MgInAlO₄ [Imma, no. 74], +1% uniaxial strain parallel to [001] by HSE06@PBE → calculated smallest direct gap 4.286 eV
MgZn₄O₅ [R3m, no. 160], under 10 GPa by r²SCAN → calculated smallest direct gap 1.542 eV; vs measured: Zn0.8Mg0.2O (alloy, Fm-3m): smallest direct gap = 4.73 eV (film, abstract says band gap)
GaSe, sheet by HSE06 → calculated smallest direct gap 3.225 eV
WMoS₄ [P-6m2, no. 187] by LDA → calculated smallest direct gap 1.612 eV; vs measured: Mo0.5W0.5S2 (alloy, 2H, P63/mmc): smallest direct gap = 1.94 eV (80 K, reflectance spectroscopy)